First-principles data

According to HSE06, CuIn2SbSe2 (I-4m2) (on the lattice of CuIn2AsSe2) has a calculated minimum direct band gap of 0.445 eV.
At the HSE06+D3(BJ) level, C₄H₈N₂Te₄ (C2/m, no. 12) shows a D(E) averaged from about 0.4 eV below to about 0.4 eV above EF of 0.073 states/eV per atom.
According to LDA, stannite Cu2MnSnS4 (I-42m) (-0.5% uniaxial strain along [001]) has a D(E) averaged from about 0.2 eV below to about 0.2 eV above EF of 0.181 states/eV per atom, a spin polarization around the Fermi energy of 28.02 % and a max. atomic spin moment ms of 4.163 Bohr magnetons. In experiments on unstrained Cu2MnSnS4 (I-42m), the ordered moment is 4.28 μB (single crystal, for Mn, 2 K, single-crystal neutron diffraction).
According to SOGGA, Al₃Ni₂CoZr₂Hf (Amm2, no. 38) has a D(E) averaged from about 0.2 eV below to about 0.2 eV above EF of 0.697 states/eV per atom.